Calculated properties

compound  space group  system  functional  remark  highest optical phonon frequency at Γ [cm^-1]  observed
BInN2  #115  -  DFT (PBE)  without LO-TO splitting  865  -
CNbSiZr  #160  -  PET-OMAD-S (machine-learned potential)  without LO-TO splitting  621  -
Cd2Se3TeZn2  #25  applied [001]–[010] shear of +2.4%  Stillinger-Weber (force field)  without LO-TO splitting  308  -
cuprite Cu2O  -  [110] axis strained uniaxially by +1.5%  DFT (PBEsol)  without LO-TO splitting  664  unstrained Cu2O (cuprite, Pn-3m): highest zone-centre phonon = 605 cm⁻¹ (single crystal, infrared reflectance with Kramers-Kronig transformation)
rock-salt NaF  Fm-3m  +2% biaxial strain in the (111) plane, other dimensions held  DFT (PBE)  without LO-TO splitting  207  unstrained NaF (Fm-3m): highest zone-centre phonon = 250.5 cm⁻¹
CGeO4  #216  -  MACE-MPA-0 (machine-learned potential)  without LO-TO splitting  1196  -
GaInSeTe  #160  -  MACE-MPA-0+D3(BJ) (machine-learned potential)  without LO-TO splitting  236  -
GeRu2Si  #4  [010] axis strained uniaxially by +0.75%  DFT (PBE)  without LO-TO splitting  411  -